Calculated properties

Q: What does DFT-r2SCAN give for trigonal Fe3LaSr2O9 (#164) (under biaxial strain of -1% in the (0001) plane)?
A: The net spin moment is 0.79 Bohr magnetons per atom.

Task: estimate the r2SCAN-L result for triclinic RbB3S5 (#1) (at the lattice parameters of KB3S5).
Answer: average electron effective mass 1.14 mₑ

Task: estimate the DFT-r2SCAN result for Zr2ZnAl (Pmmm).
Answer: lattice parameter a 3.035 Å, lattice parameter b 4.016 Å, c-axis lattice parameter 6.165 Å, density 6.074 g/cm3 and mean nearest-neighbor separation 2.947 Å

Task: estimate the DFT-HSE06 result for triclinic PtPdSe2O6 (#2) (-3% strain along [001], no Poisson relaxation).
Answer: theoretical minimum vertical band gap 2.831 eV

Task: estimate the MACE-MPA-0 (machine-learned potential) result for Mn3Sn (P63/mmc) (at 2 GPa).
Answer: mean atomic volume 13.6 Å³/atom

Q: What does DFT-r2SCAN give for rhombohedral CrRu2TaN4 (#160)?
A: The density is 10.08 g/cm3, the mean nearest-neighbor separation is 2.093 Å, the lattice parameter a is 3.168 Å, the c-axis lattice parameter is 27.92 Å and the average nearest-neighbor distance at the 6-coordinate Ru site is 2.177 Å.

Q: What does BEEF-vdW give for cubic NbAlCa2O6 (#225) (remark: without LO-TO splitting)?
A: The highest optical phonon frequency at Γ is 859 cm^-1.

Task: estimate the rVV10 result for XeF2 (I4/mmm) (+1.5% uniaxial strain along [001]).
Answer: average electron effective mass 1.28 mₑ

Q: What does PBEsol+SOC give for cubic PdMnFe2 (#225) (at p = 15 GPa)?
A: The net spin moment is 1.81 Bohr magnetons per atom.

Task: estimate the DFT-PBEsol result for L12 Ni3Ge (at the lattice parameters of Mn3Ge).
Answer: theoretical electronic band gap 0.00 eV

As measured, unstrained Ga3Np (Pm-3m) has an ordered moment of 1.5 μB (for Np, Mössbauer spectroscopy).
Q: What does optB86b-vdW give for tetragonal Ga3Np (#123) (uniaxial strain ε = +2.25% along [110]) (remark: not the ground state)?
A: The density of states within about 0.4 eV of the Fermi energy is 1.664 states/eV per atom and the maximum atom-resolved spin moment is 3.485 Bohr magnetons.

Q: What does DFT-HSE06 give for Ag3In2 (P-3m1)?
A: The density of states within about 0.2 eV of the Fermi energy is 0.233 states/eV per atom.

Q: What does r2SCAN+rVV10 give for monoclinic PdGeS2Se (#12) (under biaxial strain of -0.75% in the (010) plane)?
A: The average electron effective mass is 0.39 mₑ.

Task: estimate the DFT-HSE06 result for orthorhombic Zn5Mg2O7 (#44) (Imm2-ordered, unlike-pair fraction 48%).
Answer: density 4.836 g/cm3, mean nearest-neighbor separation 1.973 Å, lattice parameter a 3.241 Å, lattice parameter b 22.64 Å and c-axis lattice parameter 4.561 Å

Q: What does r2SCAN+rVV10 give for orthorhombic ordered Mo0.75W0.25Te2 (#44) (-2.4% strain along [100], no Poisson relaxation) (remark: doubtful: two programs disagree under rev-vdW-DF2)?
A: The strain energy per atom is 6.718 meV atom⁻¹.

Task: estimate the DFT-r2SCAN result for orthorhombic Al2Sr3Ge2 (#71).
Answer: lattice parameter a 4.234 Å, lattice parameter b 4.871 Å, c-axis lattice parameter 19.23 Å, density 3.870 g/cm3, mean nearest-neighbor separation 2.905 Å and shortest Sr–neighbor distance in the first coordination shell 3.329 Å

Task: estimate the DFT-HSE06 result for tetragonal ordered SrTe0.25Se0.75 (#123).
Answer: theoretical electronic band gap 2.75 eV

Q: What does DFT-PBEsol give for OsGaO4 (P21/c)?
A: The theoretical electronic band gap is 0.00 eV.

Q: What does DFT-PBEsol give for tetragonal Al2MoTi3 (#123) (at p = 8 GPa)?
A: The theoretical electronic band gap is 0.00 eV.

Task: estimate the GLLB-SC result for Ga2AlP3 (Cm) (at 1 GPa) (remark: doubtful).
Answer: average electron effective mass 0.30 mₑ

Task: estimate the PET-OMat-S (machine-learned potential) result for hexagonal Cu6GdLaCa (#191).
Answer: mean atomic volume 19.8 Å³/atom

Q: What does r2SCAN+D3(BJ) give for SeO2 (Pmc21) (+2% biaxial strain in the (010) plane, other dimensions held)?
A: The hole effective mass mh* harmonically averaged over directions is 2.266 mₑ, the median photon energy of the optical transitions is 7.193 eV, the strain energy per atom is 2.357 meV atom⁻¹ and the average in-plane normal stress (+ tensile, − compressive) is 1.694 GPa.

Task: estimate the HSE03 result for trigonal W2TaS4Se2 (#156).
Answer: density of states within about 0.2 eV of the Fermi energy 0.210 states/eV per atom

Task: estimate the DFT-PBEsol result for cubic In3ZnCo8Mn4 (#221) (under biaxial strain of +1% in the (110) plane).
Answer: density of states within about 0.4 eV of the Fermi energy 1.043 states/eV per atom, spin polarisation near the Fermi level 21.51 %, maximum atom-resolved spin moment 3.207 Bohr magnetons, strain energy per atom 2.687 meV atom⁻¹ and average in-plane normal stress (+ tensile, − compressive) 3.338 GPa

Q: What does SCAN+rVV10 give for Hf2Sn3S6Se4 (P3m1)?
A: The theoretical minimum vertical band gap is 1.478 eV.

Q: What does DFT-HSE06 give for tetragonal Ag4Mg2Sr (#139) (remark: doubtful: it includes the strain energy of another functional's geometry)?
A: The ΔHf is -0.23 eV/atom.

Q: What does DFT-r2SCAN give for hexagonal FeCsI3 (#194) (FM)?
A: The mean atomic volume is 40.0 Å³/atom.

Q: What does MACE-MPA-0 (machine-learned potential) give for BaSr2CaMg4Co4Ge8 (I4/mmm)?
A: The mean atomic volume is 20.9 Å³/atom.

Task: estimate the HSE12 result for cubic Ru3Ir (#221).
Answer: theoretical electronic band gap 0.00 eV

Q: What does rMS-RPBEl give for cubic DyLi3 (#225) (remark: doubtful: the run may have ended in a false, metastable or unconverged electronic or spin state)?
A: The net spin moment is 1.25 Bohr magnetons per atom.

Q: What does SCAN give for monoclinic ordered KBr0.8I0.2 (#12) (remark: doubtful: it includes the strain energy of another functional's geometry)?
A: The ΔHf is -2.01 eV/atom.

Q: What does EAM (force field) give for rhombohedral Al3Co2Fe3 (#160) (at p = 12 GPa)?
A: The mean atomic volume is 11.9 Å³/atom.